Computed values

Compound, Space group, System, Functional, Remark, Result, observed
WSnS3Se, P3m1, -, MACE-MPA-0 (machine-learned potential), doubtful: it includes the strain energy of another functional's geometry, energy of formation -0.30 eV/atom, -
Al₄PtCo₂Ru, #65, -, LDA, -, density of states within about 0.2 eV of the Fermi level 0.365 states/eV per atom, -
Ta₂O₅, #12, -, PBEsol, -, shortest distance from O to its first shell of neighbours 1.857 Å; longest distance from O to its first shell of neighbours 2.070 Å, -
GaCoLi₂F₇, #74, -, PBE+U, -, net moment 0.27 μB/atom, -
PdCoSi₂, #26, on the lattice of PtPdSi2, PBEsol, -, density of states within about 0.2 eV of the Fermi level 0.332 states/eV per atom, -
Y₂O₃, #11, -0.75% biaxial strain in the (010) plane, MACE-MPA-0 (machine-learned potential), -, volume 13.9 Å³/atom, unstrained Y2O3 (Ia-3): volume = 14.87 Å³/atom (diffraction)
HfSnO₄, #65, -, PBEsol, -, bulk modulus 209 GPa, -
CuAlNCl, R3m, -, PBE, -, density of states within about 0.2 eV of the Fermi level 0.551 states/eV per atom; mean Fermi velocity 1.721 10⁵ m/s, -
rock-salt PbSe, Fm-3m, at 2 GPa, PBEsol, -, calculated smallest direct gap 0.182 eV, "PbSe (rocksalt, Fm-3m) at ambient pressure: smallest direct gap = 0.29 eV (300 K, direct)"
Mo₃NbTa, #8, +2% uniaxial strain along [010], PW91, -, density of states within about 0.2 eV of the Fermi level 0.552 states/eV per atom, -
SnSi₂CGe₂, #44, -1% biaxial strain in the (001) plane, PBEsol, "doubtful: the k-mesh, or the interpolation on it, may be too coarse", density of states within about 0.2 eV of the Fermi level 0.239 states/eV per atom, -
Ba2SnZrO6, P4/mmm, -, MACE-MPA-0 (machine-learned potential), -, shear modulus (Hill average) 82.98 GPa; Young's modulus (Hill average) 207.5 GPa; elastic constant C11 250.3 GPa; elastic constant C12 91.17 GPa; elastic constant C13 77.96 GPa; elastic constant C33 251.9 GPa, -
Li2TaNbO6, Fm-3m, -, LDA, doubtful, hole mass (harmonic mean over directions) 1.846 m_e, -
Y2AsPO8, I-42d, -, LDA+U, doubtful, hole mass (harmonic mean over directions) 3.247 m_e, -
Al₄P₂AsSb, #111, -, MACE-MPA-0+D3(BJ) (machine-learned potential), -, elastic constant C44 51.45 GPa; Poisson's ratio (Hill average) 0.313; Vickers hardness (empirical estimate) 5.649 GPa; longitudinal speed of sound in a polycrystal 6.387 km/s; transverse speed of sound in a polycrystal 3.333 km/s; elastic Debye temperature 392.7 K, -
Si4Sb3Br3, P21/m, -, PET-OMat-S (machine-learned potential), doubtful: it includes the strain energy of another functional's geometry, energy of formation 0.01 eV/atom, -